DFT results

formula	space group	case	theory	remark	result	experiment
barium lead tin oxide (BaPbSn2O6)	Amm2, No. 38	-	MACE-MPA-0 (machine-learned potential)	without LO-TO splitting	maximum zone-center phonon frequency (no LO-TO splitting) 631 1/cm	-
cubic Laves phase LaNi2	-	ε_biax = -4.5% in the (001) plane, all other strains zero	DFT-PBEsol	-	computed bandgap 0.0 eV	unstrained LaNi2 (phase not stated): band gap 0 eV (a metal, no gap)
ordered Ga1.5Al0.5O3	Cm, No. 8	(100) in-plane biaxial strain of +0.5%	PBE0@PBE	-	computed min. direct gap 4.897 eV	Ga1.5Al0.5O3 (alloy, monoclinic beta, C2/m): band gap 5.15 eV (film, XPS energy loss onset)
Gd-Fe-In compound Gd12Fe2In3	I4/mmm, No. 139	-	PBE+U	-	magnetization M 5.2 μ_B/atom	-
GeSi2	Cm	-	DFT-PBEsol	-	lattice parameter a 14.48 Å; b-axis lattice constant 3.890 Å; c lattice constant 9.293 Å; mass per unit volume 3.400 g/cm3; mean nearest-neighbour distance 2.368 Å; conventional-cell β 106.0 deg	-
Ba8As4OH2	I4/mmm, No. 139	-	HSE06+D3(BJ)	-	computed bandgap 1.2 eV	-
barium strontium oxide (Ba2SrO3)	P-3m1, No. 164	under 3 GPa	rigid-ion Morse (force field)	-	cell volume per atom 19 A^3/atom	-
ruthenium mercury carbide (Ru3HgC)	Pm-3m, No. 221	ε_[110] = -2%, uniaxial	PET-OMat-S (machine-learned potential)	-	ΔE vs. the undeformed cell 4.968 meV/atom; σ (uniaxial, tension positive) -5.825 GPa	-
indium gallium aluminum oxide (In2GaAlO6)	P-6m2, No. 187	uniaxial [0001] strain of +2.4%, laterally clamped	PBE+D3	-	computed min. direct gap 1.994 eV	-
ordered Ge1.5Si0.5C	P3m1, No. 156	under 3 GPa	DFT-PBE	-	DOS near E_F (about ±0.2 eV) 0.306 states/eV per atom	-
ordered W0.5Mo0.5O3	P2_1/m, No. 11	ε_[001] = -3%, uniaxial	r2SCAN+rVV10	-	directionally averaged hole effective mass (harmonic mean) 1.689 m0	-
lithium fluoride (LiF)	-	ε_[001] = +0.8%, uniaxial	DFT-PBEsol	-	mass per unit volume 2.685 g/cm3; mean nearest-neighbour distance 1.995 Å; smallest first-neighbour distance of lithium 1.995 Å; distance from Li to its farthest first-shell neighbor 2.015 Å; mean transverse normal strain -0.205 %	unstrained LiF (Fm-3m): density 2.6 g/cm³ (single crystal, 293 K)
scandium chromium oxide (Sc2Cr2O7)	I4_1/amd, No. 141	-	PBE+U	-	E_form -2.8 eV atom⁻¹	-
titanium oxide (TiO2)	C2/c, No. 15	-	PET-MAD-S 1.6 (machine-learned potential)	-	cell volume per atom 16 A^3/atom	TiO2 (P42/mnm): volume 10.39 Å³/atom (300 K, diffraction)
alpha-Pt2Si	-	uniaxial [100] strain of +3.6%, laterally clamped	DFT-PBEsol	-	DOS near E_F (about ±0.2 eV) 0.290 states/eV per atom; Fermi-surface average of v_F 9.186 10⁵ m/s; σ (uniaxial, tension positive) 10.52 GPa	-
scandium indium gallium oxide (ScInGa2O6)	R3, No. 146	under 3 GPa	DFT-PBE	-	electron effective mass 0.30 m0	-